{"compound": "HfVO4", "space_group": "R-3m", "method": "DFT-PBEsol", "mean atomic volume [Å3/atom]": 9.6}
{"compound": "HfTaNb4N6", "space_group": "Pm", "method": "DFT-r2SCAN", "shortest Nb–X distance (X in the first shell) [Å]": 2.186, "distance from niobium to the furthest atom in its first coordination sphere [Å]": 2.253}
{"compound": "W3AlC2", "space_group": "P63/mmc", "method": "DFT-PBE", "bulk modulus K [GPa]": 239}
{"compound": "Ca2NBr (calcium nitride bromide)", "space_group": "R-3m", "system": "biaxially strained by +2.25% in the (0001) plane", "method": "DFT (LDA)", "calculated lowest direct bandgap [eV]": 2.409}
{"compound": "Co2NiSi6", "space_group": "I4/mmm", "system": "biaxially strained by +1% in the (001) plane", "method": "PET-OMat-S (machine-learned potential)", "mean atomic volume [Å3/atom]": 13.0}
{"compound": "Pd5CuSn2", "space_group": "Pmm2", "method": "DFT-PBE", "ρ_calc [g/cm3]": 10.71, "mean nearest-neighbour distance [Å]": 2.769, "lattice constant a [Å]": 4.640, "length of lattice vector b [Å]": 5.802, "unit-cell parameter c [Å]": 4.799, "mean Pd-site bond distance (CN = 12) [Å]": 2.844}
{"compound": "Mg2Zn4SSe5", "space_group": "P3m1", "system": "biaxially strained by +0.8% in the (0001) plane", "method": "mBJ", "calculated energy band gap [eV]": 2.91}
{"compound": "HfSnO4", "space_group": "Cmmm", "method": "GW (G0W0@PBE)", "calculated lowest direct bandgap [eV]": 3.693}
{"compound": "NiCu3", "space_group": "Cmmm", "method": "MACE-MPA-0 (machine-learned potential)", "mean atomic volume [Å3/atom]": 11.7}
{"compound": "TaSbSe5", "space_group": "I4mm", "method": "DFT-PBEsol", "mean atomic volume [Å3/atom]": 45.2}
{"compound": "PbSiGeC", "space_group": "R3m", "method": "WC", "E_form [eV/atom]": 0.61}
{"compound": "Re3Co3Pt2", "space_group": "Amm2", "method": "DFT (LDA)", "density of states within about 0.2 eV of the Fermi energy [states/eV per atom]": 1.016, "spin polarization near the Fermi level [%]": -11.00, "highest spin magnetic moment among all atomic sites [μ_B]": 1.236}
{"compound": "Pt2SSe3", "system": "two-dimensional structure", "method": "HSE03", "remark": "doubtful", "electron affinity [eV]": 4.16}
{"compound": "InS", "space_group": "P63/mmc", "system": "at 2 GPa", "method": "GW (G0W0@PBE)", "calculated lowest direct bandgap [eV]": 1.554, "measured": "InS (Pnnm) at ambient pressure: smallest direct gap 2.45 eV (single crystal, 290 K, electroreflectance)"}
{"compound": "Si2CN4", "space_group": "Aea2", "system": "+1.2% biaxial strain in the (001) plane", "method": "PW91", "mean atomic volume [Å3/atom]": 13.8}
{"compound": "Nb3WO8", "space_group": "C2/m", "method": "WC", "density of states within about 0.4 eV of the Fermi energy [states/eV per atom]": 0.448}
{"compound": "PtNi3GeSi3", "space_group": "Pm", "system": "biaxially strained by +0.5% in the (001) plane", "method": "DFT-PBEsol", "distance from platinum to the furthest atom in its first coordination sphere [Å]": 2.820, "perpendicular strain ε_⊥ along the (001) normal [%]": -0.538}
{"compound": "SiIn", "space_group": "I-4m2", "system": "at 1 GPa", "method": "PW91", "density of states within about 0.2 eV of the Fermi energy [states/eV per atom]": 0.514, "average Fermi velocity [10⁵ m/s]": 10.02}
{"compound": "Mn3TeO6 (manganese orthotellurate)", "space_group": "R-3", "system": "(0001)-plane biaxial strain: +2%, cell clamped out of plane", "method": "DFT-PBE", "remark": "not the ground state", "highest spin magnetic moment among all atomic sites [μ_B]": 4.469, "strain energy per atom [meV per atom]": 7.242, "average in-plane normal stress (+ tensile, − compressive) [GPa]": 4.814}
{"compound": "SrCaTi2O6", "space_group": "Cmmm", "system": "(001)-plane biaxial strain: +2%, cell clamped out of plane", "method": "RPBE+U", "strain energy per atom [meV per atom]": 9.953, "average in-plane normal stress (+ tensile, − compressive) [GPa]": 6.210}
{"compound": "PtAg6CuAl8", "space_group": "Pmmm", "method": "DFT (LDA)", "mean atomic volume [Å3/atom]": 15.2}
{"compound": "PbSrHf2O6", "space_group": "Pmm2", "system": "+1.5% shear strain between [010] and [100]", "method": "SevenNet-l3i5 (machine-learned potential)", "strain energy per atom [meV per atom]": 0.764, "stress in shear [GPa]": 1.131}
{"compound": "LuInGa2O6", "space_group": "R3", "system": "biaxially strained by -0.8% in the (0001) plane", "method": "DFT-PBEsol", "mean atomic volume [Å3/atom]": 11.2}
{"compound": "cubic double perovskite Sr2GaSbO6", "method": "PW91", "electron effective mass m* [m₀]": 0.20}